{"formula": "platinum copper phosphide (Pt5CuP)", "sg": "P4/mmm, no. 123", "xc": "DFT (r2SCAN)", "cell parameter a [Å]": 3.874, "unit-cell parameter c [Å]": 6.933, "mass density [g/cm^3]": 17.08, "mean distance to the closest neighbouring atom [Å]": 2.515, "d_min(Cu–first shell) [Å]": 2.739, "longest Cu bond length in the first coordination shell [Å]": 2.788}
{"formula": "Mo-Rh-Co-Ni compound Mo4Rh8Co3Ni", "sg": "Cm, no. 8", "case": "+1% biaxial strain in the (010) plane", "xc": "DFT (PBEsol)", "cell parameter a [Å]": 10.75, "lattice parameter b [Å]": 8.396, "unit-cell parameter c [Å]": 5.413, "mass density [g/cm^3]": 11.33, "mean distance to the closest neighbouring atom [Å]": 2.594, "d_min(Mo–first shell) [Å]": 2.576}
{"formula": "NbW3S4Se4", "sg": "P-6m2", "case": "-1% biaxial strain in the (0001) plane", "xc": "r2SCAN+D3(BJ)", "cell parameter a [Å]": 3.235, "unit-cell parameter c [Å]": 25.38, "mass density [g/cm^3]": 7.861, "mean distance to the closest neighbouring atom [Å]": 2.468, "d_min(Nb–first shell) [Å]": 2.553, "longest Nb bond length in the first coordination shell [Å]": 2.553}
{"formula": "Ca3PdGa3Ge2", "sg": "P-62m", "case": "+3% biaxial strain in the (0001) plane", "xc": "DFT (r2SCAN)", "cell parameter a [Å]": 7.175, "unit-cell parameter c [Å]": 4.278, "mass density [g/cm^3]": 5.059, "mean distance to the closest neighbouring atom [Å]": 2.838, "d_min(Ca–first shell) [Å]": 3.010, "longest Ca bond length in the first coordination shell [Å]": 3.724}
{"formula": "velikite (Cu2HgSnS4)", "case": "at 8 GPa", "xc": "DFT (r2SCAN)", "cell parameter a [Å]": 5.429, "unit-cell parameter c [Å]": 10.59, "mass density [g/cm^3]": 6.117, "mean distance to the closest neighbouring atom [Å]": 2.284, "d_min(S–first shell) [Å]": 2.232, "longest S bond length in the first coordination shell [Å]": 2.497, "measured": "Cu2HgSnS4 (tetragonal, I-42m) at ambient pressure: density = 5.56 g/cm³ (directly measured, not X-ray); Cu2HgSnS4 (I-42m) at ambient pressure: a = 5.57 Å"}
{"formula": "Al6PSb5", "sg": "Pmmm", "xc": "DFT (r2SCAN)", "cell parameter a [Å]": 3.205, "lattice parameter b [Å]": 7.241, "unit-cell parameter c [Å]": 10.87, "mass density [g/cm^3]": 5.278, "mean distance to the closest neighbouring atom [Å]": 2.863, "d_min(P–first shell) [Å]": 2.611}
{"formula": "hafnium silver zinc fluoride (Hf2Ag2ZnF14)", "sg": "C2/m, no. 12", "case": "at 2.5 GPa", "xc": "DFT (r2SCAN)", "cell parameter a [Å]": 8.607, "lattice parameter b [Å]": 6.575, "unit-cell parameter c [Å]": 9.004, "mass density [g/cm^3]": 5.899, "mean distance to the closest neighbouring atom [Å]": 2.013, "d_min(F–first shell) [Å]": 1.986}
{"formula": "Fe-Co-Ni compound Fe5CoNi", "sg": "R3m, no. 160", "case": "+3% biaxial strain in the (10-10) plane", "xc": "DFT (PBEsol)", "remark": "doubtful", "cell parameter a [Å]": 2.418, "unit-cell parameter c [Å]": 43.16}
{"formula": "PtS2O8", "sg": "C2/m, no. 12", "xc": "r2SCAN+rVV10", "cell parameter a [Å]": 9.575, "lattice parameter b [Å]": 6.494, "unit-cell parameter c [Å]": 4.553, "mass density [g/cm^3]": 4.629, "mean distance to the closest neighbouring atom [Å]": 1.525, "angle β between the conventional lattice vectors a and c [degrees]": 101.1}
{"formula": "CO2", "sg": "Pbcn", "xc": "HSE06+D3", "cell parameter a [Å]": 4.862, "lattice parameter b [Å]": 6.425, "unit-cell parameter c [Å]": 5.951, "mass density [g/cm^3]": 1.573, "mean distance to the closest neighbouring atom [Å]": 1.162, "measured": "CO2 (solid, Pa-3): density = 1.627 g/cm³ (143 K)"}
{"formula": "lithium scandium bismuth oxide (LiSc2BiO6)", "sg": "R3, no. 146", "case": "-1.5% biaxial strain in the (0001) plane", "xc": "hybrid DFT (HSE06)", "cell parameter a [Å]": 5.275, "unit-cell parameter c [Å]": 14.54, "mass density [g/cm^3]": 5.715, "mean distance to the closest neighbouring atom [Å]": 2.044, "d_min(Li–first shell) [Å]": 2.051, "longest Li bond length in the first coordination shell [Å]": 2.051}
{"formula": "thortveitite-type Sc2Ge2O7", "case": "at 6 GPa", "xc": "hybrid DFT (HSE06)", "cell parameter a [Å]": 6.496, "lattice parameter b [Å]": 8.573, "unit-cell parameter c [Å]": 4.867, "mass density [g/cm^3]": 4.353, "mean distance to the closest neighbouring atom [Å]": 1.788, "d_min(Sc–first shell) [Å]": 2.052}
{"formula": "copper tin zinc oxide (CuSnZn2O4)", "sg": "Imm2, no. 44", "case": "at 4 GPa", "xc": "rev-vdW-DF2", "cell parameter a [Å]": 5.519, "lattice parameter b [Å]": 5.520, "unit-cell parameter c [Å]": 7.116, "mass density [g/cm^3]": 5.775, "mean distance to the closest neighbouring atom [Å]": 2.007, "d_min(O–first shell) [Å]": 1.964}
{"formula": "calcium palladium oxide (CaPdO3)", "sg": "P63/mmc, no. 194", "case": "at 4 GPa", "xc": "hybrid DFT (HSE06)", "cell parameter a [Å]": 5.194, "unit-cell parameter c [Å]": 5.223, "mass density [g/cm^3]": 5.294, "mean distance to the closest neighbouring atom [Å]": 2.096, "d_min(O–first shell) [Å]": 1.971, "longest O bond length in the first coordination shell [Å]": 1.971}
{"formula": "potassium silver oxide (KAgO2)", "sg": "Pmmm, no. 47", "case": "-3% biaxial strain in the (001) plane", "xc": "hybrid DFT (HSE06)", "cell parameter a [Å]": 2.884, "lattice parameter b [Å]": 3.558, "unit-cell parameter c [Å]": 5.990, "mass density [g/cm^3]": 4.834, "mean distance to the closest neighbouring atom [Å]": 2.189, "d_min(O–first shell) [Å]": 1.980}
{"formula": "Sr-Pd-In compound SrPd2In", "sg": "Pmma, no. 51", "case": "+2% biaxial strain in the (001) plane", "xc": "DFT (r2SCAN)", "cell parameter a [Å]": 5.772, "lattice parameter b [Å]": 4.558, "unit-cell parameter c [Å]": 7.107, "mass density [g/cm^3]": 7.376, "mean distance to the closest neighbouring atom [Å]": 2.793, "d_min(Pd–first shell) [Å]": 2.684}